Simulation summary

C7 Si6 Sn1 (R3m) by MACE-MPA-0 (machine-learned potential) => volume 11.3 Å³ per atom
Si5 Sn3 (P-43m), uniaxial strain ∥ [111]: -2.4% by GFN1-xTB (tight binding) => volume 25.3 Å³ per atom
Al1 In1 O3 (R3c) by MACE-MPA-0 (machine-learned potential) (remark: without LO-TO splitting) => highest zone-center phonon frequency 650 cm⁻¹
Ga3PAs2 (P3m1) by GW (G0W0 from PBE) => computed smallest direct gap 1.334 eV
Cu1 Ga1 O2 (R3m) by SevenNet-l3i5 (machine-learned potential) => lowest optical phonon at the zone centre (negative if imaginary) 66.01 cm⁻¹
Al2 As1 B2 N3 (P-6m2) by rev-vdW-DF2 => lattice constant a 3.102 Å, lattice constant c 13.12 Å, density 2.924 g/cm³, mean distance to the nearest neighbour 1.791 Å
WMo3Te8 (Pmm2), +1% uniaxial strain along [001] by rev-vdW-DF2 => lattice constant a 3.527 Å, lattice constant b 14.04 Å, lattice constant c 6.184 Å, density 8.092 g/cm³, mean distance to the nearest neighbour 2.733 Å, shortest distance from Mo to its first shell of neighbours 2.731 Å
ZnAl2CGe (P3m1) by TPSS => density of states within about 0.2 eV of the Fermi level 0.425 states/eV per atom
LiLu4InS8 (F-43m) by PET-OMat-S (machine-learned potential) => volume 24.0 Å³ per atom
Si4 Ti3 W1 (Pmm2) by PET-MAD-S 1.6 (machine-learned potential) (remark: without LO-TO splitting) => highest zone-center phonon frequency 429 cm⁻¹
NaSbSeTe, sheet, +2.4% uniaxial strain along a shortest lattice vector, other dimensions held by HSEsol => computed band gap 0.47 eV
As1 Cr2 P1 (P-6m2) by optB88-vdW => net magnetic moment 1.13 μB per atom
Hf1 S2 Se6 Sn3, two-dimensional crystal by DFT-PBEsol => lattice constant a 7.506 Å, lattice constant b 12.97 Å, mean distance to the nearest neighbour 2.639 Å, height between the outermost atoms 3.224 Å
Ag2Cu3NiSn2 (Pm), -1.5% biaxial strain in the (100) plane by DFT-PBE => volume 15.8 Å³ per atom
Cd6S5Te (P3m1) by DFT-PBE => formation energy -0.60 eV per atom
NaCl-type SnSe, under biaxial strain of -2% in the (001) plane by DFT-PBE => energy relative to the unstrained cell 9.926 meV/atom, mean in-plane stress, positive in tension -3.032 GPa
O3 Sr1 Ti1 (R3m) by DFT-r2SCAN => volume 12.0 Å³ per atom [experiment: O3 Sr1 Ti1 (Pm-3m): volume = 11.91 Å³/atom (diffraction)]
Pb2TiHfO6 (Pmm2) by optB88-vdW => computed smallest direct gap 2.513 eV
BaS (Pm-3m) by DFT-PBE => volume 28.7 Å³ per atom [experiment: BaS (Fm-3m): volume = 32.58 Å³/atom (diffraction)]
Mn1 Se3 Sn1 (R3), uniaxial strain ∥ [0001]: +2% by MACE-MPA-0 (machine-learned potential) => energy relative to the unstrained cell 1.460 meV/atom, uniaxial stress, positive in tension 0.945 GPa
Re1 V1 Zr1 (Imma) by DFT (LDA) => density of states within about 0.2 eV of the Fermi level 0.615 states/eV per atom
Mn1 O3 Sb1 (R3m), under biaxial strain of -2% in the (0001) plane by DFT-PBEsol => net magnetic moment 0.80 μB per atom
Al1 As1 In1 Sb1 (P3m1), in the unit cell of GaAlAsSb by DFT-PBEsol => computed smallest direct gap 0.321 eV
Ca1 Cl1 F1 (P4/nmm), under biaxial strain of -1.5% in the (001) plane by optB88-vdW => computed band gap 5.75 eV